Computed values

rhombohedral SnGeCO [R3m] / SevenNet-0 (machine-learned potential) / elastic constant C44: 28.58 GPa / Poisson's ratio (Hill average): 0.411 / longitudinal speed of sound in a polycrystal: 4.684 km/s / transverse speed of sound in a polycrystal: 1.823 km/s / elastic Debye temperature: 246.8 K
hexagonal VMoCo$_2$As$_4$ [P$\bar{6}$m2] / PET-OMat-S (machine-learned potential) (remark: without LO-TO splitting) / top optical phonon: 296 cm-1
cubic AuGe$_2$ [Fm$\bar{3}$m] / PW91+SOC / density of states within about 0.2 eV of the Fermi level: 0.534 states/eV per atom / mean Fermi velocity: 8.169 10⁵ m/s
rhombohedral Tl$_2$ClI [R$\bar{3}$m] / LDA / energy of formation: -0.90 eV/atom
tetragonal PbFe$_2$BaO$_6$ [P4/mmm], under biaxial strain of -0.8% in the (001) plane / PBEsol / lattice constant a: 3.835 Å / lattice constant c: 7.758 Å / density: 8.037 g/cm³ / mean distance to the nearest neighbour: 2.079 Å / shortest distance from Ba to its first shell of neighbours: 2.712 Å / longest distance from Ba to its first shell of neighbours: 2.758 Å
monoclinic Cu$_3$TiO$_4$ [P2/m], 4.5 GPa / r2SCAN / net moment: 0.12 μB/atom
B3NP2 [Imm2], +3% biaxial strain in the (100) plane, other dimensions held / PBEsol / mean distance to the nearest neighbour: 1.745 Å / shortest distance from N to its first shell of neighbours: 1.611 Å / longest distance from N to its first shell of neighbours: 1.748 Å
cubic perovskite KMnF3 [Pm-3m] / PBE / largest spin moment on one atom: 4.521 μB; vs measured: ordered moment = 5 μB (perovskite, for Mn)
Li2CoMn3O8 [R3m], +1% biaxial strain in the (0001) plane / rSCAN / largest spin moment on one atom: 2.655 μB
monoclinic SnCu$_2$S$_3$, [010] axis strained uniaxially by -3.6% / PBEsol / longest distance from Sn to its first shell of neighbours: 2.514 Å / mean transverse strain: 1.204 %
cubic PdSi [P2$_1$3] / AM05 / density of states within about 0.2 eV of the Fermi level: 0.316 states/eV per atom
hexagonal GaHgLa [P$\bar{6}$m2] / PBE / density of states within about 0.2 eV of the Fermi level: 0.778 states/eV per atom / mean Fermi velocity: 4.128 10⁵ m/s
rhombohedral Bi$_2$P$_2$Te$_3$ [R$\bar{3}$m] / r2SCAN (remark: doubtful) / density of states within about 0.2 eV of the Fermi level: 0.124 states/eV per atom
orthorhombic NiPtW$_2$ [Pmmm], under biaxial strain of +1.5% in the (001) plane / r2SCAN / density of states within about 0.2 eV of the Fermi level: 0.734 states/eV per atom / mean Fermi velocity: 3.793 10⁵ m/s / mean in-plane stress, positive in tension: 8.875 GPa
LiCuS [F-43m] / PBEsol+U / volume: 14.0 Å³/atom
YAgGe [P-62m] / PET-MAD-S 1.6 (machine-learned potential) / volume: 20.7 Å³/atom
trigonal AgCo$_2$ [P$\bar{3}$m1], lattice fixed to that of Co$_2$Pd / LDA (VWN) / density of states within about 0.2 eV of the Fermi level: 0.743 states/eV per atom / mean Fermi velocity: 3.864 10⁵ m/s / spin polarisation near the Fermi level: -56.52 % / largest spin moment on one atom: 1.661 μB
fluorite CaF$_2$, +1% biaxial (001) strain at constant perpendicular cell length / HSE06@PBE / calculated band gap: 9.05 eV; vs measured: unstrained CaF2 (Fm-3m): band gap = 12.6 eV
AlNO4 [P3121], +3% shear strain between [0001] and [1-100] / r2SCAN / energy relative to the unstrained cell: 1.357 meV/atom / shear stress: 1.441 GPa
Mo2Se3Te [P3m1] / PBE / mean electron mass: 0.52 m_e
tetragonal ZnNaP [P4/nmm], uniaxially strained by +3% along [001], zero transverse strain / HSE06@PBE / calculated smallest direct gap: 1.762 eV
trigonal ZnCd$_2$MgSe$_4$ [P3m1] / MACE-MPA-0+D3(BJ) (machine-learned potential) / elastic constant C44: 11.32 GPa
rhombohedral Sn$_2$SeTe [R$\bar{3}$m] / LDA (remark: doubtful: it includes the strain energy of another functional's geometry) / energy of formation: -0.35 eV/atom
HfSSe, 2D sheet, +1.6% equibiaxial in-plane strain / PBEsol (remark: doubtful) / electron affinity: 4.99 eV
BaSnGe3O9 [P-6c2], +1.2% biaxial strain in the (10-10) plane / rigid-ion Morse (force field) / volume: 16.3 Å³/atom; vs measured: unstrained BaSnGe3O9 (P-6c2): volume = 15.04 Å³/atom (diffraction)
Ta [Fm-3m] / RPBE (remark: doubtful: it includes the strain energy of another functional's geometry) / energy relative to the bcc structure: 232.3 meV/atom
InAgO [Cmme] / MACE-MPA-0 (machine-learned potential) / highest zone-centre vibration of the computed cell: 447.0 cm⁻¹
1T-PdTe$_2$, 8 GPa / LDA / calculated band gap: 0.00 eV; vs measured: PdTe2 (C6, P-3m1) at ambient pressure: band gap = 0 eV (a metal, no gap)
NbO$_2$, 2D sheet, uniaxial Δa/a$_0$ = +1.6% at fixed transverse dimensions, with a the shortest lattice vector / rev-vdW-DF2 (remark: doubtful: the cells may differ in a second way, such as a distortion that only some of them made, so their differences needn't come from the stated change) / work function: 7.66 eV
rhombohedral Cu$_3$AuMg$_2$ [R$\bar{3}$m] / PBE / lattice constant a: 4.999 Å / lattice constant c: 13.07 Å / density: 7.683 g/cm³ / mean distance to the nearest neighbour: 2.667 Å / shortest distance from Au to its first shell of neighbours: 2.613 Å / longest distance from Au to its first shell of neighbours: 2.944 Å
orthorhombic Ge$_2$SSe [Pmn2$_1$] / HSE03 / calculated band gap: 1.21 eV; vs measured: Ge2SSe (alloy, Pnma): band gap = 1.38 eV (polarised absorption and photoreflectance)
monoclinic AlGa$_5$N$_6$ [Cm] / SevenNet-l3i5 (machine-learned potential) / shear modulus (Hill average): 97.46 GPa / Young's modulus (Hill average): 246.8 GPa / Poisson's ratio (Hill average): 0.266 / Vickers hardness (empirical estimate): 14.72 GPa / longitudinal speed of sound in a polycrystal: 7.449 km/s / transverse speed of sound in a polycrystal: 4.205 km/s